First-principles data

Q: What does r2SCAN meta-GGA give for CaYCu4 [Imm2]?
A: The shear modulus is 25.5 GPa, the Young's modulus is 68.8 GPa, the Poisson's ratio (μ) is 0.35, the crystallographic density D_x is 5.92 g cm⁻³, the B is 72.6 GPa and the universal anisotropy factor A_U is 0.40.

Task: estimate the r2SCAN meta-GGA result for C₂ErFe [Amm2, orthorhombic].
Answer: shear modulus 97.0 GPa, Young's modulus 243 GPa, Poisson's ratio (μ) 0.25, crystallographic density D_x 8.59 g cm⁻³, B 153 GPa and universal anisotropy factor A_U 0.53

Task: estimate the r2SCAN meta-GGA result for CuCl [Pa-3].
Answer: shear modulus 20.0 GPa, Young's modulus 54.5 GPa, Poisson's ratio (μ) 0.36, crystallographic density D_x 4.76 g cm⁻³, B 65.9 GPa and universal anisotropy factor A_U 0.02
In experiments on CuCl (F-43m), the shear modulus is 8.9 GPa and the Young's modulus is 24.8 GPa. In experiments on CuCl (sphalerite, F-43m), the bulk modulus is 39.3 GPa. In experiments on CuCl (zincblende, F-43m), the Poisson's ratio is 0.396 (Hill average from single-crystal stiffnesses, ultrasonic pulse) and the density is 4.136 g/cm³.

Task: estimate the r2SCAN meta-GGA result for CaRhSi₂Zn [I4̄m2, tetragonal].
Answer: shear modulus 53.6 GPa, Young's modulus 138 GPa, Poisson's ratio (μ) 0.29, crystallographic density D_x 5.21 g cm⁻³, B 110 GPa and universal anisotropy factor A_U 0.21

Q: What does r2SCAN meta-GGA give for Mg2IrZn [Cmcm]?
A: The shear modulus is 48.4 GPa, the Young's modulus is 124 GPa, the Poisson's ratio (μ) is 0.28, the crystallographic density D_x is 7.69 g cm⁻³, the B is 92.6 GPa and the universal anisotropy factor A_U is 0.42.

Q: What does r2SCAN+rVV10 give for C6H16F2N2O6SU [P-1]?
A: The shear modulus is 11.0 GPa, the Young's modulus is 29.3 GPa, the Poisson's ratio (μ) is 0.33, the crystallographic density D_x is 2.82 g cm⁻³, the B is 27.7 GPa and the universal anisotropy factor A_U is 1.8.

Task: estimate the r2SCAN meta-GGA result for Ir₈Pd [I4/mmm, tetragonal].
Answer: shear modulus 203 GPa, Young's modulus 510 GPa, Poisson's ratio (μ) 0.26, crystallographic density D_x 21.3 g cm⁻³, B 351 GPa and universal anisotropy factor A_U 0.13

Task: estimate the r2SCAN+U result for O₇WY₃ [C222₁, orthorhombic].
Answer: shear modulus 69.5 GPa, Young's modulus 183 GPa, Poisson's ratio (μ) 0.31, crystallographic density D_x 6.50 g cm⁻³, B 159 GPa and universal anisotropy factor A_U 1.6

Q: What does r2SCAN meta-GGA give for Na2Mg2FeH8 [Pbam]?
A: The shear modulus is 34.4 GPa, the Young's modulus is 82.3 GPa, the Poisson's ratio (μ) is 0.20, the crystallographic density D_x is 2.08 g cm⁻³, the B is 43.8 GPa and the universal anisotropy factor A_U is 0.41.

Task: estimate the r2SCAN meta-GGA result for B₃Ir [P6₃/mmc, hexagonal].
Answer: shear modulus 136 GPa, Young's modulus 354 GPa, Poisson's ratio (μ) 0.30, crystallographic density D_x 10.9 g cm⁻³, B 286 GPa and universal anisotropy factor A_U 0.64

Q: What does r2SCAN meta-GGA give for F₆PdZn₂ [P3̄1m, trigonal]?
A: The shear modulus is 33.1 GPa, the Young's modulus is 89.5 GPa, the Poisson's ratio (μ) is 0.35, the crystallographic density D_x is 5.31 g cm⁻³, the B is 95.8 GPa and the universal anisotropy factor A_U is 1.0.

Task: estimate the r2SCAN meta-GGA result for MgNiSrZn₂ [Imm2, orthorhombic].
Answer: shear modulus 20.4 GPa, Young's modulus 54.0 GPa, Poisson's ratio (μ) 0.33, crystallographic density D_x 4.93 g cm⁻³, B 51.1 GPa and universal anisotropy factor A_U 0.41

Q: What does r2SCAN+rVV10 give for C₇H₃AgN₂O₆ [P2₁/c, monoclinic]?
A: The shear modulus is 9.5 GPa, the Young's modulus is 25.3 GPa, the Poisson's ratio (μ) is 0.33, the crystallographic density D_x is 2.70 g cm⁻³, the B is 20.0 GPa and the universal anisotropy factor A_U is 10.

Q: What does r2SCAN+rVV10 give for BiLa₅Sb₄ [R3̄m, rhombohedral]?
A: The shear modulus is 32.7 GPa, the Young's modulus is 82.2 GPa, the Poisson's ratio (μ) is 0.26, the crystallographic density D_x is 6.57 g cm⁻³, the B is 56.3 GPa and the universal anisotropy factor A_U is 1.5.

Task: estimate the r2SCAN meta-GGA result for CInTiV [P3̄m1, trigonal].
Answer: shear modulus 107 GPa, Young's modulus 257 GPa, Poisson's ratio (μ) 0.20, crystallographic density D_x 6.62 g cm⁻³, B 144 GPa and universal anisotropy factor A_U 0.03

Task: estimate the r2SCAN meta-GGA result for CaIr4In2Ge4 [I-42m].
Answer: shear modulus 82.5 GPa, Young's modulus 209 GPa, Poisson's ratio (μ) 0.27, crystallographic density D_x 10.6 g cm⁻³, B 149 GPa and universal anisotropy factor A_U 0.33

Q: What does r2SCAN meta-GGA give for Zr5CdPb3 [P63/mcm]?
A: The shear modulus is 57.1 GPa, the Young's modulus is 145 GPa, the Poisson's ratio (μ) is 0.27, the crystallographic density D_x is 9.66 g cm⁻³, the B is 105 GPa and the universal anisotropy factor A_U is 0.14.

Task: estimate the r2SCAN meta-GGA result for InMo₃Se₃ [P6₃/m, hexagonal].
Answer: shear modulus 20.3 GPa, Young's modulus 52.1 GPa, Poisson's ratio (μ) 0.28, crystallographic density D_x 6.67 g cm⁻³, B 30.0 GPa and universal anisotropy factor A_U 4.7

Task: estimate the r2SCAN meta-GGA result for NaO₆UV [P2₁/c, monoclinic].
Answer: shear modulus 21.4 GPa, Young's modulus 53.4 GPa, Poisson's ratio (μ) 0.25, crystallographic density D_x 5.21 g cm⁻³, B 15.3 GPa and universal anisotropy factor A_U 8.5

Task: estimate the r2SCAN+rVV10 result for Bi₂Cu₂LaO₄Se₂ [I4/mmm, tetragonal].
Answer: shear modulus 37.1 GPa, Young's modulus 94.9 GPa, Poisson's ratio (μ) 0.28, crystallographic density D_x 7.86 g cm⁻³, B 67.5 GPa and universal anisotropy factor A_U 0.53

Q: What does r2SCAN meta-GGA give for Pd3CuGa4 [R3]?
A: The shear modulus is 56.4 GPa, the Young's modulus is 149 GPa, the Poisson's ratio (μ) is 0.32, the crystallographic density D_x is 9.49 g cm⁻³, the B is 142 GPa and the universal anisotropy factor A_U is 0.19.

Q: What does r2SCAN meta-GGA give for B₄La₅N₉ [Pbcm, orthorhombic]?
A: The shear modulus is 67.5 GPa, the Young's modulus is 173 GPa, the Poisson's ratio (μ) is 0.28, the crystallographic density D_x is 6.01 g cm⁻³, the B is 133 GPa and the universal anisotropy factor A_U is 0.14.
Experimentally, B4La5N9 (orthorhombic) has a density of 6 g/cm³ (single crystal, X-ray density).

Q: What does r2SCAN meta-GGA give for Ruddlesden–Popper La₂Li₂O₁₀Ti₃?
A: The shear modulus is 79.7 GPa, the Young's modulus is 199 GPa, the Poisson's ratio (μ) is 0.25, the crystallographic density D_x is 5.06 g cm⁻³, the B is 117 GPa and the universal anisotropy factor A_U is 1.2.

Task: estimate the r2SCAN+rVV10 result for Ba₅In₄S₇Te₄ [Imm2, orthorhombic].
Answer: shear modulus 17.1 GPa, Young's modulus 44.4 GPa, Poisson's ratio (μ) 0.30, crystallographic density D_x 4.94 g cm⁻³, B 36.1 GPa and universal anisotropy factor A_U 0.64

Task: estimate the r2SCAN meta-GGA result for CsH₃Mg [Pmmn, orthorhombic].
Answer: shear modulus 16.4 GPa, Young's modulus 39.0 GPa, Poisson's ratio (μ) 0.19, crystallographic density D_x 3.07 g cm⁻³, B 20.8 GPa and universal anisotropy factor A_U 0.13

Q: What does r2SCAN meta-GGA give for LaO₂₀Zr₉ [P1, triclinic]?
A: The shear modulus is 73.5 GPa, the Young's modulus is 197 GPa, the Poisson's ratio (μ) is 0.34, the crystallographic density D_x is 5.97 g cm⁻³, the B is 198 GPa and the universal anisotropy factor A_U is 1.5.

Q: What does r2SCAN meta-GGA give for Ga₂NbZn [I4̄m2, tetragonal]?
A: The shear modulus is 85.7 GPa, the Young's modulus is 212 GPa, the Poisson's ratio (μ) is 0.23, the crystallographic density D_x is 7.92 g cm⁻³, the B is 132 GPa and the universal anisotropy factor A_U is 1.2.

Q: What does r2SCAN+rVV10 give for C12H8Ag2FeN8 [C2/c]?
A: The shear modulus is 11.7 GPa, the Young's modulus is 31.2 GPa, the Poisson's ratio (μ) is 0.33, the crystallographic density D_x is 2.56 g cm⁻³, the B is 28.4 GPa and the universal anisotropy factor A_U is 5.4.

Task: estimate the r2SCAN meta-GGA result for GaZr₅ [Cmmm, orthorhombic].
Answer: shear modulus 33.5 GPa, Young's modulus 90.2 GPa, Poisson's ratio (μ) 0.35, crystallographic density D_x 6.76 g cm⁻³, B 98.6 GPa and universal anisotropy factor A_U 1.2

Task: estimate the r2SCAN meta-GGA result for BaMg5Pt2 [Immm].
Answer: shear modulus 22.9 GPa, Young's modulus 59.1 GPa, Poisson's ratio (μ) 0.29, crystallographic density D_x 5.72 g cm⁻³, B 46.1 GPa and universal anisotropy factor A_U 0.34

Q: What does r2SCAN meta-GGA give for AgLa [Cmcm, orthorhombic]?
A: The shear modulus is 9.2 GPa, the Young's modulus is 26.1 GPa, the Poisson's ratio (μ) is 0.41, the crystallographic density D_x is 7.13 g cm⁻³, the B is 48.8 GPa and the universal anisotropy factor A_U is 2.6.
Experiment gives AgLa (Pm-3m) a bulk modulus of 48.9 GPa (270 K, from measured elastic constants).

Q: What does r2SCAN meta-GGA give for Y2CrAgC [P4/mmm]?
A: The shear modulus is 59.6 GPa, the Young's modulus is 148 GPa, the Poisson's ratio (μ) is 0.24, the crystallographic density D_x is 5.92 g cm⁻³, the B is 93.5 GPa and the universal anisotropy factor A_U is 0.60.